Computed values

r²SCAN run on Zr2Al2C3 (R-3m) finished: volume = 12.2 Å³ per atom
r²SCAN run on Ni8Zn (I4/mmm) finished: formation energy = -0.04 eV per atom
GGA-PBE run on ZrReSi (P-62m) finished: volume = 16.2 Å³ per atom
r²SCAN run on LiGdSe2 (R-3m) finished: bulk modulus = 43 GPa
r²SCAN+rVV10 run on LiTlTe (Pnma) finished: volume = 27.1 Å³ per atom
GGA-PBE run on Y3Pt4Al4 (Immm) finished: density = 9.07 g/cm³, energy above competing phases = 4 meV/atom, cohesive energy = 5.53 eV/atom, states at Fermi level = 0.64 per eV per atom
r²SCAN+rVV10 run on KTaS3 (P21) finished: volume = 24.8 Å³ per atom
r²SCAN run on filled skutterudite LaFe4P12 finished: shear modulus = 130 GPa, Young's modulus = 309 GPa
r²SCAN+rVV10 run on orthorhombic Sb2Se3 (Pnma) finished: volume = 27.8 Å³ per atom [lab value: volume = 26.92 Å³/atom (diffraction)]
r²SCAN+D4 run on BiTeF (P3m1) finished: net magnetic moment = 0.00 μB per atom
r²SCAN run on LaIr3Si2 (Cccm) finished: formation energy = -1.02 eV per atom
r²SCAN run on U3NbSb5 (P63/mcm) finished: volume = 25.7 Å³ per atom